[PBE] rock-salt lithium chloride (#225): computed band gap = 6.56 eV; vs experiment: band gap 9.4 eV
[HSE06@PBE] CdZnS2 (P3m1): computed band gap = 2.32 eV
[HSE06@PBE] yttrium chloride (YCl3) (#176), at 2 GPa: computed band gap = 5.58 eV
[PBE+D3(BJ)] selenium (Se) (#152): computed band gap = 0.45 eV; vs experiment: band gap 1.8 eV (298 K)
[HSE06] ScInN2 (R-3m), at 2 GPa: computed band gap = 3.13 eV
[r2SCAN] w-boron nitride (#186), +1% uniaxial strain along [0001]: computed band gap = 5.71 eV; vs experiment: unstrained BN (phase not stated): band gap 6.4 eV (300 K, indirect)
[PBEsol+D3(BJ)] H4 Li4 O10 S1 Se1 (#1), -1% uniaxial strain along [100]: computed band gap = 4.26 eV
[AM05] Co2 Cu3 Ir2 Ni1 (#1), +1.6% biaxial strain in the (001) plane: computed band gap = 0.00 eV